DFT results

- TiSO<sub>5</sub> (No. 62), ε<sub>biax</sub> = -1.6% in the (001) plane: PET-OMAD-S (machine-learned potential) volume 13.5 Å³/atom; vs observed: unstrained TiSO5 (Pnma): volume = 12.95 Å³/atom (298 K, diffraction)